Calculations on SrPd2AsP3 (space group Imm2) (-1.6% biaxial strain in the (010) plane) with r²SCAN yield a V/N of 19.8 Å^3/atom.
With PET-OMat-S (machine-learned potential), we obtain for C54 titanium disilicide (space group Fddd) a V/N of 14.1 Å^3/atom. In the lab, it shows a volume of 14.14 Å³/atom (diffraction).
With HSE06+D3, we obtain for C6Br4O6Ru2 (space group C2/m) (under an applied pressure of 8 GPa) a V/N of 15.3 Å^3/atom.
Calculations on Fr2NiF6 (space group Fm-3m) (under biaxial strain of -0.75% in the (001) plane) with r²SCAN yield a V/N of 20.6 Å^3/atom.
Calculations on YCuO3 (space group R-3c) with r²SCAN yield a V/N of 10.6 Å^3/atom.
Calculations on ordered PbS0.25Se0.5Te0.25 (space group R3m) with r²SCAN+rVV10+SOC yield a V/N of 29.3 Å^3/atom.
Calculations on B6P3AsSb2 (space group P3m1) with HSE06 yield a V/N of 14.0 Å^3/atom.
Calculations on KLaHf2O6 (space group Amm2) (started as Amm2) with GGA-PBEsol yield a V/N of 13.6 Å^3/atom.
With r²SCAN, we obtain for Cd6OTe5 (space group P3m1) a V/N of 32.0 Å^3/atom.
Calculations on Hf3Cr5 (space group Cmmm) with PET-OMat-S (machine-learned potential) yield a V/N of 16.1 Å^3/atom.
With TPSS, we obtain for AlB4N5 (space group I-4) a V/N of 6.8 Å^3/atom.
Calculations on AuSe2Br6 (space group P-1) (under an applied pressure of 1 GPa) with r²SCAN+D3(BJ) yield a V/N of 29.1 Å^3/atom.
Calculations on TiPt (space group R-3m) with GGA-PBEsol yield a V/N of 15.3 Å^3/atom. Measurements on TiPt (Pm-3m) find a volume of 16.26 Å³/atom (diffraction).
Calculations on CrAu2 (space group I4/mmm) (uniaxial strain ε = +1.2% along [001]) with MACE-MPA-0 (machine-learned potential) yield a V/N of 17.3 Å^3/atom.
Calculations on MgLa2HfO6 (space group R-3) with GGA-PBEsol yield a V/N of 12.8 Å^3/atom.
With MACE-MPA-0 (machine-learned potential), we obtain for ZrTiSi (space group P4/nmm) a V/N of 17.8 Å^3/atom.
With MEAM (force field), we obtain for D022 VPt3 (space group I4/mmm) (under biaxial strain of +0.75% in the (100) plane) a V/N of 14.6 Å^3/atom. Measurements on unstrained VPt3 (I4/mmm) find a volume of 14.36 Å³/atom (diffraction).
With SevenNet-l3i5 (machine-learned potential), we obtain for NiVO4 (space group P2/c) a V/N of 10.2 Å^3/atom.
With MACE-MPA-0 (machine-learned potential), we obtain for Fe2In3 (space group P-3m1) a V/N of 19.1 Å^3/atom.
Calculations on Si5CSn4 (space group R3m) (under biaxial strain of -0.5% in the (11-20) plane) with GGA-PBEsol yield a V/N of 23.1 Å^3/atom.
Calculations on La2Rh4FeSb3 (space group P-4m2) with HSE03 yield a V/N of 20.7 Å^3/atom.
With GGA-PBEsol, we obtain for HgZn3SeTe3 (space group Amm2) a V/N of 28.1 Å^3/atom.
Calculations on B4NAsSb2 (space group Amm2) with MACE-MPA-0 (machine-learned potential) yield a V/N of 14.2 Å^3/atom.
With SG4, we obtain for Ni2In3 (space group P-3m1) (-2.4% uniaxial strain along [0001]) a V/N of 17.2 Å^3/atom. Experiment gives unstrained Ni2In3 (P-3m1) a volume of 17.65 Å³/atom (diffraction).
With GGA-PBEsol, we obtain for BeAg2F4 (space group I-42m) a V/N of 13.7 Å^3/atom.
Calculations on HfZr2S5Te (space group P1) (ordered, space group P1, 56% unlike pairs) with r²SCAN+D3(BJ) yield a V/N of 24.5 Å^3/atom.
With r²SCAN+D3(BJ), we obtain for C9H8BrNO (space group P-1) (under an applied pressure of 8 GPa) a V/N of 7.8 Å^3/atom. In the lab, C9H8BrNO (P-1) at ambient pressure shows a volume of 10.67 Å³/atom (298 K, diffraction).
Calculations on Hf3TaAl2C2 (space group P-3m1) (ordered, space group P-3m1, 17% unlike pairs) with r²SCAN yield a V/N of 15.8 Å^3/atom.
With GGA-PBEsol, we obtain for Pb5SnS3Te3 (space group P3m1) (uniaxial strain ε = +1.2% along [0001]) a V/N of 28.9 Å^3/atom.
With r²SCAN, we obtain for rock salt gallium telluride (uniaxial strain ε = +1% along [110]) a V/N of 25.2 Å^3/atom. When unstrained GaTe (C2/m) is measured, the volume is 29.94 Å³/atom (diffraction).
With GGA-PBEsol, we obtain for PbCdSe2 (space group P3m1) a V/N of 32.6 Å^3/atom.
Calculations on Fr3RbCu4 (space group Pmmm) (+1% biaxial strain in the (001) plane) with r²SCAN yield a V/N of 40.6 Å^3/atom.